- tetragonal AgIrCu (P4/nmm): DFT (PBEsol) density of states within about 0.2 eV of the Fermi energy 0.888 states/eV per atom, GH 62.20 GPa, polycrystalline Young's modulus (Hill) 169.1 GPa, elastic modulus C11 297.2 GPa, elastic modulus C12 162.4 GPa, elastic modulus C13 171.7 GPa
- trigonal AuSnSb (P3m1): DFT (PBEsol) density of states within about 0.2 eV of the Fermi energy 0.442 states/eV per atom, average band velocity magnitude at EF 11.11 10⁵ m/s, GH 18.29 GPa, polycrystalline Young's modulus (Hill) 50.17 GPa, elastic modulus C11 82.78 GPa, elastic modulus C12 48.40 GPa
- tetragonal AuMg2GaO4 (I-42m): optPBE-vdW density of states within about 0.2 eV of the Fermi energy 0.144 states/eV per atom
- Ir2Ni (P-3m1), +1% uniaxial strain along [11-20]: DFT (r2SCAN) density of states within about 0.2 eV of the Fermi energy 1.092 states/eV per atom, average band velocity magnitude at EF 4.437 10⁵ m/s, DOS spin polarization near EF -22.77 %, maximum local spin moment 0.556 μ_B, strain energy Es 1.973 meV/atom, uniaxial stress (+ tensile, − compressive) 4.641 GPa
- tetragonal La3Zn2Sn (P4/mmm): hybrid DFT (HSE06) density of states within about 0.2 eV of the Fermi energy 0.696 states/eV per atom
- monoclinic Nb2Mo4IrGa (Pm): DFT (PBEsol) density of states within about 0.2 eV of the Fermi energy 1.121 states/eV per atom, GH 94.25 GPa, polycrystalline Young's modulus (Hill) 251.0 GPa, Voigt-Reuss-Hill Poisson ratio ν_VRH 0.331, polycrystalline P-wave velocity 5.799 km s⁻¹, speed of sound (shear waves, polycrystal) 2.912 km s⁻¹
- rhombohedral molybdenum mononitride (MoN) (R3m), fixed TiN cell: r²SCAN-L density of states within about 0.2 eV of the Fermi energy 0.426 states/eV per atom, average band velocity magnitude at EF 5.452 10⁵ m/s
- cubic CoPdSi (F-43m): r²SCAN+rVV10 density of states within about 0.2 eV of the Fermi energy 0.558 states/eV per atom, average band velocity magnitude at EF 5.011 10⁵ m/s
- trigonal TaCrC (P3m1), +1.5% biaxial (11-20) strain at constant perpendicular cell length: optB88-vdW density of states within about 0.2 eV of the Fermi energy 0.468 states/eV per atom, average band velocity magnitude at EF 3.730 10⁵ m/s
- tetragonal Sc2RuZn2 (I4/mmm): hybrid DFT (HSE06) (remark: doubtful) density of states within about 0.2 eV of the Fermi energy 0.260 states/eV per atom
- L12 MnPt3 (Pm-3m), +1% biaxial strain in the (111) plane: DFT (r2SCAN) density of states within about 0.2 eV of the Fermi energy 0.718 states/eV per atom, average band velocity magnitude at EF 4.700 10⁵ m/s, DOS spin polarization near EF 19.73 %, maximum local spin moment 4.149 μ_B, strain energy Es 3.808 meV/atom, average in-plane normal stress (+ tensile, − compressive) 3.915 GPa; vs experimental value: unstrained MnPt3 (Pm-3m): ordered moment = 3.6 μB (for Mn, 77 K, neutron diffraction with magnetization)
- monoclinic MoV2N (C2/m): DFT (r2SCAN) density of states within about 0.2 eV of the Fermi energy 0.682 states/eV per atom, average band velocity magnitude at EF 3.895 10⁵ m/s, ħω_p (directional average) 5.353 eV, ⟨ρλ⟩ (orientational average) 7.981 10⁻¹⁶ Ω m²
- cubic Mn2CoGe (F-43m), +3% shear deformation between [110] and [001]: DFT (LDA) (remark: doubtful) density of states within about 0.2 eV of the Fermi energy 1.036 states/eV per atom, average band velocity magnitude at EF 1.137 10⁵ m/s, DOS spin polarization near EF 75.26 %, maximum local spin moment 2.920 μ_B
- TaNbWMo (I4/mmm): hybrid DFT (HSE06) density of states within about 0.2 eV of the Fermi energy 0.589 states/eV per atom
- monoclinic CrCuTe4 (P2/m), biaxial ε∥ = +3%, (100) plane: DFT (r2SCAN) density of states within about 0.2 eV of the Fermi energy 0.287 states/eV per atom, DOS spin polarization near EF -4.30 %, maximum local spin moment 3.277 μ_B, strain energy Es 12.29 meV/atom, average in-plane normal stress (+ tensile, − compressive) 2.325 GPa
- CaRuAl2 (P4/mmm): SCAN density of states within about 0.2 eV of the Fermi energy 0.331 states/eV per atom, average band velocity magnitude at EF 4.883 10⁵ m/s
- orthorhombic MoGaB4 (Immm): BEEF-vdW density of states within about 0.2 eV of the Fermi energy 0.395 states/eV per atom
- Y2Ir3Ga (R-3m): DFT (r2SCAN) density of states within about 0.2 eV of the Fermi energy 0.528 states/eV per atom, ħω_p (directional average) 3.881 eV, in-plane Drude plasma frequency 3.225 eV, free-carrier plasma energy in the c direction 4.939 eV, ⟨ρλ⟩ (orientational average) 15.77 10⁻¹⁶ Ω m², ρ0λ within the basal plane 20.99 10⁻¹⁶ Ω m²
- SrHgIn2Ge (I4mm), -2.4% biaxial strain in the (110) plane, other dimensions held: DFT (PBEsol) density of states within about 0.2 eV of the Fermi energy 0.301 states/eV per atom, strain energy Es 10.23 meV/atom, average in-plane normal stress (+ tensile, − compressive) -2.844 GPa
- tetragonal Hf2TaCN2 (I4mm): hybrid DFT (HSE06) density of states within about 0.2 eV of the Fermi energy 0.231 states/eV per atom
- rhombohedral SrGa3 (R-3m): vdW-DF-cx density of states within about 0.2 eV of the Fermi energy 0.330 states/eV per atom, average band velocity magnitude at EF 7.782 10⁵ m/s
- rhombohedral InGa3P3Bi (R3m): DFT (PBEsol) density of states within about 0.2 eV of the Fermi energy 0.110 states/eV per atom
- ZrCoNiSi2 (I-4m2): OFR2 density of states within about 0.2 eV of the Fermi energy 0.500 states/eV per atom, DOS spin polarization near EF 8.94 %, maximum local spin moment 0.656 μ_B
- tetragonal BaCdCu2Zn (I-4m2): DFT (PBEsol) (remark: doubtful: it relaxed to a cell whose proportions differ from the given one's by over 8%) density of states within about 0.2 eV of the Fermi energy 0.468 states/eV per atom, GH 15.50 GPa, polycrystalline Young's modulus (Hill) 42.56 GPa, elastic modulus C11 71.14 GPa, elastic modulus C12 40.30 GPa, elastic modulus C13 52.64 GPa